First-principles data

## Ba3Al3NbSi2O14 (space group P321)
DFT (r2SCAN) results
LTC in the direction of easiest heat flow at 300 K from the phonon Boltzmann equation at the r2SCAN level: 4.45 W/mK

## orthorhombic Pr2AgSi3 (space group Imm2)
DFT (r2SCAN) results
E_f: -0.69 eV/atom

## trigonal Ca2Bi2Se5 (space group P-3m1)
r2SCAN's bands fitted to HSE06's (with spin-orbit coupling) results
Eg of the adopted band structure in HSE06 with spin-orbit interaction: 1.15 eV

## tetragonal Cu4MnSe4 (space group I-42m)
DFT (r2SCAN) results
thermal-conductivity-weighted median phonon mean free path at 300 K from r2SCAN BTE calculations: 94.0 nm
four-phonon scattering fraction for heat-carrying modes at 300 K from the Boltzmann transport equation with r2SCAN: 12.8 %

## orthorhombic Ca2Ni2Cu (space group Immm)
DFT (r2SCAN) results
magnetic moment per atom: 0.00 μB/atom

## chalcopyrite Ga2SbAs
r2SCAN+rVV10 results
density ρ: 5.51 g/cm^3
energy relative to competing phases: 17 meV/atom
cohesive energy (E_coh): 3.29 eV/atom

## trigonal Tl2WO4 (space group P-3m1)
a fit to the RPA's screening (on r2SCAN's bands) results
reciprocal screening length: 1.25 Å⁻¹

## tetragonal Sc2NiIn8 (space group P4/mmm)
DFT (r2SCAN) results
magnetic moment per atom: 0.00 μB/atom

## hexagonal PrMgGa (space group P-62m)
DFT (PBEsol) results
remark: 4f levels left out
theoretical band-gap energy: 0.00 eV

## hexagonal ZrN (space group P63/mmc)
DFT (r2SCAN) results
Fermi velocity (RMS average): 5.08 10⁵ m/s

## tetragonal Li2CaGeO4 (space group I-42m)
DFT (r2SCAN) results
r2SCAN high-frequency relative permittivity: 3.13

## hafnon (HfSiO4)
DFT (r2SCAN) results
LTC in the direction of easiest heat flow at 300 K from the phonon Boltzmann equation at the r2SCAN level: 22.25 W/mK

## rhombohedral Ca2Al3Sn (space group R-3m)
DFT (r2SCAN) results
density ρ: 3.43 g/cm^3
energy relative to competing phases: 32 meV/atom
cohesive energy (E_coh): 3.43 eV/atom
density of states at the Fermi level: 0.39 per eV per atom

## tetragonal Cd5OS4 (space group I-4m2)
DFT (r2SCAN) results
LTC in the direction of easiest heat flow at 300 K from the phonon Boltzmann equation at the r2SCAN level: 6.94 W/mK

## Fe6AlGe (space group P4/mmm), (210) surface
DFT (r2SCAN) results
γ_surf: 2.26 J m⁻²

## rhombohedral HgInPSe (space group R3m)
DFT (r2SCAN) results
magnetic moment per atom: 0.00 μB/atom

## tetragonal Nb5Te4 (space group I4/m)
Meep, on r2SCAN results
wire-grid extinction ratio (ER) at λ = 365 nm: 27.7 dB
TM transmittance of the wire-grid polarizer at 365 nm: 65 %

## Cs2TeSe3 (space group P21/c)
r2SCAN's bands fitted to HSE06's (with spin-orbit coupling) results
Eg of the adopted band structure in HSE06 with spin-orbit interaction: 2.38 eV

## double perovskite Ba2MnMoO6
harmonic phonons in HSE06 (as a correction to r2SCAN's, with PBEsol+U's Born charges) results
average phonon frequency (HSE06): 291 cm^-1
HSE06 zero-point energy: 54.0 meV/atom
minimum phonon frequency over cell-doubling q-points from HSE06 (negative values denote imaginary frequencies): 77 cm^-1
maximum phonon frequency (HSE06): 803 cm^-1
HSE06 rms displacement of O along one axis at 0 K: 0.0619 Å
HSE06 mean force constant of O: 169 N/m

## rhombohedral Sc3ReO (space group R-3c)
DFT (r2SCAN) results
magnetic moment per atom: 0.00 μB/atom

## tetragonal Mg2Cd3TeS4 (space group I-4m2)
hybrid DFT (HSE06) results
theoretical band-gap energy: 1.77 eV

## tetragonal AgZn2InS4 (space group I-4)
hybrid DFT (HSE06) results
high-frequency dielectric constant ε∞: 5.48
frequency of the softest optical mode at the Brillouin-zone center: 58 cm^-1
highest zone-centre phonon wavenumber with the longitudinal-optical (LO) correction: 347 cm^-1

## tetragonal FePd7 (space group I4/mmm)
DFT (r2SCAN) results
density ρ: 11.34 g/cm^3
energy relative to competing phases: 5 meV/atom
cohesive energy (E_coh): 4.28 eV/atom

## trigonal Mg5CdS6 (space group P31m)
hybrid DFT (HSE06) results
theoretical minimum direct band gap: 4.07 eV

## ZrVW (space group Imma)
DFT (r2SCAN) results
shear modulus: 49 GPa
Young modulus: 136 GPa

## tetragonal AgCu2PS4 (space group I-4)
DFT (r2SCAN) results
average volume per atom: 18.6 Å3/atom

## triclinic Bi3TaO7 (space group P-1)
DD-RSH-CAM with spin-orbit coupling results
theoretical Eg^dir − Eg (DD-RSH-CAM): 0.20 eV

## monoclinic Sc2Fe2Si2C (space group C2/m)
time-dependent r2SCAN results
TDDFT principal electron energy-loss peak position: 19.1 eV

## tetragonal BaTa4O6 (space group P4/mmm)
Boltzmann equation in the hybrid HSE06 results
off-diagonal share of the lattice thermal conductivity at 300 K in an HSE06 BTE calculation: 1.12 %
phonon ⟨Γ/ω⟩ at 300 K (HSE06, BTE): 0.70 %

## monoclinic MgTe3O8 (space group C2/c)
hybrid DFT (HSE06) results
E_f: -1.22 eV/atom

## orthorhombic Ag2S (space group Cmcm)
DFT (r2SCAN) results
density ρ: 6.73 g/cm^3
energy relative to competing phases: -46 meV/atom
cohesive energy (E_coh): 3.02 eV/atom
measured: Ag2S (P21/c): cohesive energy = 3.03 eV per atom (heats of formation); Ag2S (α, monoclinic, P21/c): density = 7.234 g/cm³ (pycnometric)

## ZnGa2O4 spinel
HSE06, on the structure from r2SCAN0 results
electronic contribution to the relative permittivity at the HSE06 level: 3.61
measured: electronic permittivity = 3.78 (single crystal, infrared ellipsometry)